Calculations on SnSiS4 [C2] with PBE+D3 (remark: doubtful: it includes the strain energy of another functional's geometry) yield a formation energy of -0.5 eV/atom. With PBE, we obtain for InGaP2 [P3m1, trigonal] (+1% uniaxial strain along [0001]) a calculated smallest direct gap of 0.688 eV. Measurements on unstrained InGaP2 (alloy, F-43m) find a band gap of 1.9 eV (295 K). With SevenNet-0 (machine-learned potential), we obtain for CoNi3Ge2Si2 [Pm] a shear modulus (Hill average) of 35.00 GPa and a Young's modulus (Hill average) of 97.67 GPa. With PBE+U, we obtain for AgNi2BiO4 [C2/m] a lattice constant a of 10.10 Å, a lattice constant b of 10.11 Å, a lattice constant c of 4.897 Å and a β of the conventional cell of 98.60 °. With LDA, we obtain for WVSe2Te2 [P-6m2, hexagonal] (on the lattice of WMoSe2Te2) a density of states within about 0.2 eV of the Fermi level of 0.582 states/eV per atom, a spin polarisation near the Fermi level of -29.73 % and a largest spin moment on one atom of 0.707 μB. With PBE, we obtain for hexagonal tungstia [P6/mmm, hexagonal] (-1% uniaxial strain along [11-20]) a volume of 15 Å³/atom. Measurements on unstrained WO3 (P6/mmm) find a volume of 14.99 Å³/atom (diffraction). With PBE0@PBE, we obtain for LaYAl2O6 [R32, rhombohedral] a calculated smallest direct gap of 7.435 eV. With PBE, we obtain for niobium monophosphide [Fm-3m, cubic] a bulk modulus of 171 GPa. In the lab, NbP (I41md) shows a bulk modulus of 207 GPa (synchrotron XRD in a diamond anvil cell). Calculations on bcc molybdenum with PBE yield a bulk modulus of 259 GPa. Experimentally, it has a bulk modulus of 261 GPa (bcc). Calculations on TaW2MoN4 [P-3m1] (-2.4% biaxial strain in the (0001) plane, other dimensions held) with r²SCAN (remark: doubtful) yield an energy relative to the unstrained cell of 34.34 meV/atom. Calculations on A-type lutetium sesquioxide with CHGNet 0.3.0 (machine-learned potential) yield a volume of 13 Å³/atom. Measurements on Lu2O3 (I213) find a volume of 13.94 Å³/atom (diffraction). Calculations on WMoN2 [P3m1, trigonal] (+1.2% uniaxial strain along [11-20]) with PBE yield a volume of 10 Å³/atom. With PBE, we obtain for elemental manganese [Im-3m, cubic] (at 6 GPa) (remark: doubtful) a magnetic moment of 0.8 μB/atom. Calculations on HfNb2TiO8 [Cmm2, orthorhombic] (+3% biaxial strain in the (010) plane) with PBEsol (remark: doubtful: the average over energy may be far from the value at the Fermi level itself, and can even change the other way) yield a density of states within about 0.4 eV of the Fermi level of 0.483 states/eV per atom. Calculations on WNb2Mo3Co7 [R3m] (+0.75% biaxial strain in the (11-20) plane) with PBEsol yield a volume of 13 Å³/atom. With GFN1-xTB (tight binding), we obtain for rocksalt titanium(III) nitride (+1.6% uniaxial strain along [001]) a volume of 9 Å³/atom. When unstrained TiN (Fm-3m) is measured, the volume is 9.49 Å³/atom (diffraction). With SevenNet-0 (machine-learned potential), we obtain for Mg6Cd2CN [P4/mmm, tetragonal] a lowest optical phonon at the zone centre (negative if imaginary) of 64.65 cm⁻¹. Calculations on In4Ga3AlN8 [P3m1, trigonal] with GFN1-xTB (tight binding) yield an elastic constant C44 of 30.01 GPa, a Poisson's ratio (Hill average) of 0.316, a Vickers hardness (empirical estimate) of 5.503 GPa, a longitudinal speed of sound in a polycrystal of 4.919 km/s, a transverse speed of sound in a polycrystal of 2.550 km/s and an elastic Debye temperature of 344.9 K. Calculations on Ru4GeSn [P-6m2, hexagonal] with PBEsol yield a magnetic moment of 0.2 μB/atom. Calculations on Al2SnO5 [Cmcm, orthorhombic] with PBEsol yield a longest distance from Sn to its first shell of neighbours of 2.200 Å. With PBE, we obtain for a 2D form of bismuth(III) chloride an ionization potential of 7.8 eV. With PBE+D3, we obtain for strontium lanthanum gallate [I4mm, tetragonal] (-0.75% biaxial strain in the (110) plane) a calculated band gap of 3.4 eV. With PET-OMat-S (machine-learned potential), we obtain for Ni3O2F4 [Pmn21, orthorhombic] (remark: not the ground state) a lowest optical phonon at the zone centre (negative if imaginary) of 98.99 cm⁻¹. Calculations on WMoS4 [P-6m2, hexagonal] (+2% uniaxial strain along [11-20]) with rev-vdW-DF2 yield an energy relative to the unstrained cell of 4.427 meV/atom and a uniaxial stress, positive in tension of 4.028 GPa.